Computed values

We ran rigid-ion Morse (force field) on kyanite (Al₂SiO₅) [No. 2] and found that its average volume per atom is 9 Å³ per atom. In experiments on it, the volume is 9.19 Å³/atom (diffraction).